First-principles data

According to r2SCAN, Al6GaP4As3 in R3m, no. 160 has a length of lattice vector a of 3.929 Å, a lattice parameter c of 67.39 Å, a calculated density of 3.209 g/cm3 and a mean nearest-neighbor separation of 2.389 Å.
According to HSE06, Al2Ga2AgCu3Te8 in C2, no. 5 (-0.8% biaxial strain in the (001) plane) has a length of lattice vector a of 8.510 Å, a lattice constant b of 12.33 Å, a lattice parameter c of 8.631 Å, a calculated density of 5.549 g/cm3, a mean nearest-neighbor separation of 2.608 Å and a minimum first-shell coordination distance d_min of Te of 2.569 Å.
At the PBEsol level, Pt3NiTe4 in Fmmm, no. 69 (+3% biaxial strain in the (001) plane) shows a DOS within ~0.2 eV of EF of 0.165 states/eV per atom, an energy relative to the unstrained structure of 13.38 meV per atom and an average in-plane stress (σxx + σyy)/2 (tensile > 0) of 2.864 GPa.
At the MACE-MPA-0 (machine-learned potential) level, Ru2MoTi3 in P-3m1, no. 164 shows a bulk modulus of 205 GPa.
At the PET-OMat-S (machine-learned potential) level, Sn2GeTeSe3 in P1, no. 1 (P1 order with 42% unlike pairs) shows an energy relative to the ordered Cm structure of -2.488 meV per atom.
At the optPBE-vdW level, VW2S4Te2 in P3m1, no. 156 shows a DOS within ~0.2 eV of EF of 0.267 states/eV per atom, a spin polarization near EF of -17.81 % and a largest atomic spin magnetic moment of 0.646 Bohr magnetons.
At the HSE06+D3(BJ) level, zirconium pentatelluride (ZrTe5) in Cmcm, no. 63 (-2% biaxial strain in the (001) plane) shows a calculated bandgap energy of 0.00 eV. In experiments on unstrained ZrTe5 (orthorhombic Cmcm), the band gap is 0.01 eV (single crystal, 2 K, magneto-optical transmission).
At the TPSS level, ordered Mg2PdGa0.5Al0.5 in P-62m, no. 189 (remark: doubtful: it includes the strain energy of another functional's geometry) shows a formation enthalpy of -0.46 eV/atom.
According to PBEsol, TaAg6Al5 in Cmmm has a DOS within ~0.4 eV of EF of 0.397 states/eV per atom.
At the r2SCAN+rVV10 level, SnPt2S3Se3 in P3m1 shows an electron effective mass of 0.52 mₑ.
At the r2SCAN level, Ga6Zn6Fe in C2/m, no. 12 shows an average Fe-site bond length (12 nearest neighbors) of 2.641 Å.
At the r2SCAN level, HgAgCa2As2 in P-6m2, no. 187 shows a formation enthalpy of -0.71 eV/atom.
According to HSE06, Ca2Si3O8 in C2/m, no. 12 (+1% biaxial strain in the (001) plane, other dimensions held) has a calculated bandgap energy of 6.17 eV.
According to SG4, CdPb3Se4 in I4/mmm, no. 139 has a mean atomic volume of 26.8 A^3/atom.
According to PBEsol, Al2NiRh in Pmma, no. 51 has a mean atomic volume of 12.5 A^3/atom.
According to rev-vdW-DF2, GaBr2I in C2/m, no. 12 has a formation enthalpy of -0.94 eV/atom.